Computed values

In the lab, TlHgCl3 (Pnma) shows a band gap of 2.74 eV (single crystal, 292 K, optical absorption edge). At the HSEsol level, TlHgCl3 in Pnma shows a theoretical E_g (direct) of 3.75 eV.